DFT results

Ni8Zn5HgGe2 (Cmmm), +2.4% biaxial strain in the (001) plane by r²SCAN -> volume per atom 12.4 A^3/atom
Ta2V2NbCr7Mo4 (I-42m) by r²SCAN -> volume per atom 13.9 A^3/atom
cubic CaPb3 (Pm-3m, #221), -3% isotropic strain within the (001) plane by r²SCAN -> volume per atom 29.2 A^3/atom; vs observed: unstrained CaPb3 (Pm-3m): volume 29.25 Å³/atom (diffraction)
trigonal Ag2Al4CuIr (P3m1, #156), +0.5% isotropic strain within the (0001) plane by r²SCAN -> volume per atom 15.8 A^3/atom
rhombohedral AsB2Bi (R3m, #160), uniaxial strain ε = -1% along [11-20] by GGA-PBEsol -> volume per atom 16.7 A^3/atom
CaIrO3 (P6322), at 2 GPa by MACE-MPA-0 (machine-learned potential) -> volume per atom 13.3 A^3/atom; vs observed: CaIrO3 (Cmcm) at ambient pressure: volume 11.30 Å³/atom (100 K, diffraction)
trigonal ordered SnZn0.5Cd0.5Te2 (P3m1, #156) by r²SCAN+rVV10 -> volume per atom 34.7 A^3/atom
tetragonal NbO8VY2 (I-4m2, #119), -0.5% isotropic strain within the (110) plane by r²SCAN -> volume per atom 13.9 A^3/atom